Calculated properties

Task: estimate the PBEsol result for Ag replacing Si (site 1 of 2) in coesite (silicon dioxide) (1 in 8).
Answer: cell spin magnetic moment 1 μ_B and maximum local spin moment 0.287 μ_B

Task: estimate the HSE06@PBE result for the aluminum hafnium niobium oxide AlHf2NbO8 (I-4, no. 82).
Answer: calculated bandgap 5.01 eV

Q: What does MACE-MPA-0 (machine-learned potential) give for ordered Sn0.5Si0.5C (P-4m2, no. 115)?
A: The K0 is 152 GPa.

Task: estimate the MACE-MPA-0+D3(BJ) (machine-learned potential) result for ordered InAl0.5Ga0.5O3 (Cm, no. 8).
Answer: K0 153 GPa

Q: What does PBEsol give for TaNb2C3 (I4/mmm)?
A: The formation enthalpy is -0.66 eV per atom.

Experiment gives bulk Ge2SSe (alloy, Pnma) a smallest direct gap of 1.38 eV (polarised absorption and photoreflectance).
Task: estimate the PBE0@PBE result for a sheet of Ge2SSe (P21/m) (1 layer).
Answer: calculated smallest valence-to-conduction band gap at the same k-point 2.538 eV

Task: estimate the LDA result for the (110) surface of Ni2GeSi (Pmm2) (6.9 Å film).
Answer: surface energy per unit area 1.12 J m-2

Task: estimate the PBE+U result for the (010) face of scandium copper indium oxide ScCu3In2O6 (C2/m, no. 12) (14.8 Å film).
Answer: electron affinity (EA) 3.61 eV

Q: What does PBEsol give for a neutral Li interstitial in ordered In0.6Ga0.4As (Cm, no. 8) (30-atom cell)?
A: The calculated energy gap between occupied and unoccupied states is 0.000 eV.

Task: estimate the vdW-DF-cx result for a neutral missing As atom in In2AlP2As (Imm2, no. 44) (30-atom cell, from the pure elements) (remark: doubtful: it includes the strain energy of another functional's geometry).
Answer: formation enthalpy 3.31 eV

Task: estimate the PBEsol result for a neutral missing Ba atom (site 1 of 2) in barium strontium titanium oxide Ba2SrTi3O9 (Pm, no. 6) (30-atom cell) (remark: doubtful: the moment doesn't fit the electron count, so bands are partly filled on this k-mesh).
Answer: cell spin magnetic moment 1.051 μ_B and maximum local spin moment 0.107 μ_B

Task: estimate the PBEsol result for Ga4PAs2Sb (P-42m).
Answer: Hill shear modulus 40.65 GPa, E_Hill 101.3 GPa, elastic modulus C11 105.2 GPa, elastic modulus C12 46.73 GPa, elastic modulus C13 47.58 GPa and elastic modulus C33 105.4 GPa

Measurements on BaPb3 (R-3m) find a formation enthalpy of -42 kcal/mol (298 K).
Q: What does r2SCAN give for BaPb3 (R-3m)?
A: The formation enthalpy is -0.50 eV per atom.

In experiments on Te (P3121), the electron affinity is 4.6 eV.
Task: estimate the LDA result for the tellurium-I(0001) surface (17.9 Å film).
Answer: electron affinity (EA) 5.25 eV

Task: estimate the PET-OMat-S (machine-learned potential) result for Ta3Nb3AsP5 (Cm).
Answer: V/N 16.3 Å³ per atom

Task: estimate the MACE-MPA-0 (machine-learned potential) result for the Co-Ag-Pd compound Co10AgPd3 (Pm, no. 6).
Answer: V/N 12.6 Å³ per atom

Task: estimate the PBEsol result for Pb3S2Se (I4/mmm).
Answer: K0 57 GPa

Q: What does r2SCAN give for the zinc-blende indium(III) nitride(110) surface (5.3 Å film)?
A: The E_vac − E_VBM is 5.27 eV.

Q: What does PBE+D3(BJ) give for a two-dimensional structure of NbMoS2Se2 (Pm, no. 6) (2 layers)?
A: The electron work function is 5.68 eV.

Q: What does PET-OMat-S+D3(BJ) (machine-learned potential) give for PTeAsSe2 (Cm, no. 8)?
A: The Hill shear modulus is 21.80 GPa and the E_Hill is 54.24 GPa.

Q: What does PBEsol give for a neutral missing Si atom (next to 3 Co, 1 Ni and 6 Si) in cobalt nickel silicide Co2NiSi6 (P-3m1, no. 164) (36-atom cell, from the pure elements)?
A: The formation enthalpy is 2.54 eV.

Task: estimate the PBE0@PBE result for the GeSi2(010) surface (C2/m, no. 12) (7.8 Å film, hydrogen-capped).
Answer: calculated smallest valence-to-conduction band gap at the same k-point 2.536 eV

Task: estimate the PBE result for the Ta-W-Mo compound TaWMo (Fmm2, no. 42).
Answer: formation enthalpy -0.08 eV per atom

Task: estimate the PBEsol result for Ge replacing P in B2NP (P3m1, no. 156) (1 in 9).
Answer: unit-cell edge length a 2.869 Å, lattice parameter c 4.897 Å, average nearest-neighbor distance at the 4-coordinate dopant site 1.963 Å and relative variation of the volume per atom 0.427 %

Q: What does r2SCAN give for CsAuI2Cl (I4/mmm, no. 139) (remark: doubtful: it includes the strain energy of another functional's geometry)?
A: The mixing energy relative to CsAuCl3 and CsAuI3 in the I4/mmm structure is 0.975 meV/atom.

Q: What does PBEsol give for a neutral Ge-on-Zr antisite defect (site 2 of 2) in ordered ZrGe0.5Si0.5O4 (I-4, no. 82) (24-atom cell) (remark: doubtful)?
A: The calculated widest gap in the density of states around EF is 1.482 eV.

Experiment gives Bi (R-3m) a = 4.54, c = 11.84 Å (A7, hexagonal axes).
Q: What does r2SCAN give for rhombohedral elemental bismuth (R-3m, no. 166)?
A: The unit-cell edge length a is 4.535 Å and the lattice parameter c is 12.36 Å.

Task: estimate the r2SCAN result for the Ga4GeS8(110) surface (C2/m, no. 12) (3.5 Å film) (remark: doubtful: the cells may differ in a second way, such as a distortion that only some of them made, so their differences needn't come from the stated change).
Answer: calculated smallest valence-to-conduction band gap at the same k-point 1.647 eV

Task: estimate the LDA result for the (110) face of Cr-Co-Cu compound CrCoCu (Imm2, no. 44) (10.1 Å film) (remark: doubtful).
Answer: N(E) within ~0.2 eV of EF 1.044 states/eV per atom

Task: estimate the HSE06 result for the rhenium silver chloride ReAg2Cl6 (R-3, no. 148) (remark: doubtful).
Answer: calculated widest gap in the density of states around EF 2.066 eV, calculated energy gap between occupied and unoccupied states 2.066 eV and maximum local spin moment 1.873 μ_B

Task: estimate the MS2 result for the (111) face of lithia (Li2O) (Fm-3m, no. 225) (5.3 Å film).
Answer: E_vac − E_VBM 3.94 eV

Task: estimate the HSE06@PBE result for BiSbS3 (Cm, no. 8).
Answer: calculated smallest valence-to-conduction band gap at the same k-point 1.602 eV